DFT results

When TiSn3SSe7 (Pm) is calculated with r²SCAN+rVV10, the N(E) within ~0.4 eV of E_F is 0.290 states/eV per atom.
We ran EAM (force field) on Co4Pd5 (I4/mmm) (remark: without LO-TO splitting) and found that its highest optical phonon frequency at Γ is 240 1/cm.
When antimony telluride (R-3c, no. 167) (uniaxial strain ε = +1% along [1-100]) is calculated with DFT (PBEsol), the strain energy is -1.437 meV atom⁻¹ and the uniaxial tensile stress (negative in compression) is 0.001 GPa.
When NbPt2 (Fd-3m) is calculated with vdW-DF, the formation energy per atom is -0.25 eV/atom.
We ran r²SCAN+D3(BJ) on C2H8N4O3 (P2_1/c, no. 14) and found that its cell volume per atom is 8.3 Å³/atom. Experimentally, it has a volume of 8.65 Å³/atom (293 K, diffraction).
We ran DFT (PBEsol) on K1 O2 Sm1 (R-3m, no. 166) and found that its cell volume per atom is 16.6 Å³/atom.
When MnP-type palladium monosilicide (Pnma, no. 62) is calculated with optPBE-vdW, the cell volume per atom is 15.3 Å³/atom. In the lab, it shows a volume of 14.65 Å³/atom (diffraction).
When lanthanum tantalate (Pbca, no. 61) (+2.4% equibiaxial strain in (001)) is calculated with r²SCAN+SOC, the cell volume per atom is 14.1 Å³/atom. In the lab, unstrained LaTaO4 (Pbca) shows a volume of 13.66 Å³/atom (diffraction).
When Bi2 Ge1 Zr6 (P-62m, no. 189) (ordering with P-62m symmetry, 42% of pairs unlike) is calculated with TM, the N(E) within ~0.4 eV of E_F is 0.614 states/eV per atom.
When Co2 Ni1 W1 (I4/mmm, no. 139) (pressure: 5 GPa) is calculated with LAK, the N(E) within ~0.4 eV of E_F is 0.487 states/eV per atom and the highest spin magnetic moment among all atomic sites is 1.743 μB.
We ran r2SCAN meta-GGA on Al1 Ir1 Li1 Nb1 (P4_222, no. 93) and found that its N(E) within ~0.4 eV of E_F is 0.451 states/eV per atom and its energy per atom referenced to the F-43m atomic arrangement is 400.5 meV atom⁻¹.
We ran PET-OMat-S (machine-learned potential) on P2 Pt2 Sr1 (I4/mmm, no. 139) (remark: without LO-TO splitting) and found that its highest optical phonon frequency at Γ is 249 1/cm.
When gray arsenic (uniaxial strain ε = +1% along [1-100]) is calculated with DFT-LDA (remark: without LO-TO splitting), the highest optical phonon frequency at Γ is 235 1/cm. As measured, unstrained As (A7, R-3m) has a highest zone-centre phonon of 257 cm⁻¹ (A1g mode, approximate, Raman spectroscopy).
We ran r2SCAN meta-GGA on Ba1 Ga2 Mg1 P4 Sr1 (Cm, no. 8) and found that its formation energy per atom is -0.86 eV/atom.
When Ag1 Sc2 (I4/mmm, no. 139) is calculated with r2SCAN meta-GGA, the N(E) within ~0.2 eV of E_F is 1.708 states/eV per atom and the ⟨v_F⟩ is 2.232 10⁵ m/s.
When BaSi2 (P4332) (+1.5% biaxial strain in the (001) plane, other dimensions held) is calculated with DFT (PBEsol) (remark: without LO-TO splitting), the highest optical phonon frequency at Γ is 350 1/cm. As measured, BaSi2 (orthorhombic, Pnma) has a highest zone-centre phonon of 486 cm⁻¹ (film, Raman microscopy).
We ran RPA@r²SCAN on Al1 Pd5 (Cmmm, no. 65) and found that its formation energy per atom is -0.44 eV/atom.
When ordered Mg0.1Hg0.1Zn0.8Se0.6Te0.4 (C2, no. 5) is calculated with PET-OMat-S (machine-learned potential), the formation energy per atom is -0.60 eV/atom.
We ran DFT (PBEsol) on vacancy-ordered double perovskite cesium hexachlorostannate (Fm-3m, no. 225) and found that its cell volume per atom is 30.6 Å³/atom. In the lab, it shows a volume of 30.77 Å³/atom (diffraction).
When CdZn4S2Se3 (R3m) (+1.2% biaxial strain in the (0001) plane) is calculated with DFT (PBEsol), the directionally averaged hole effective mass (harmonic mean) is 0.255 m_0, the strain energy is 2.161 meV atom⁻¹ and the direction-averaged in-plane stress σ_ip (positive for tension) is 1.444 GPa.
When Al2 Ir3 Ta1 (P4/mmm, no. 123) (pressure: 5 GPa) is calculated with r2SCAN meta-GGA, the unit cell dimension a is 2.900 Å, the length of lattice vector c is 9.946 Å, the crystallographic density D_x is 16.11 g/cm³ and the avg. NN distance r_NN is 2.600 Å.
We ran r²SCAN-L on Ag1 Al2 Ni1 (Pmma, no. 51) (remark: doubtful: it includes the strain energy of another functional's geometry) and found that its formation energy per atom is -0.30 eV/atom.
When Ga1 Mn1 Sr1 (P4/nmm, no. 129) is calculated with SevenNet-0 (machine-learned potential) (remark: without LO-TO splitting), the highest optical phonon frequency at Γ is 187 1/cm.
We ran MACE-MPA-0 (machine-learned potential) on Cd1 Cu2 Ge1 S2 Se2 (C2, no. 5) (remark: without LO-TO splitting) and found that its highest optical phonon frequency at Γ is 309 1/cm.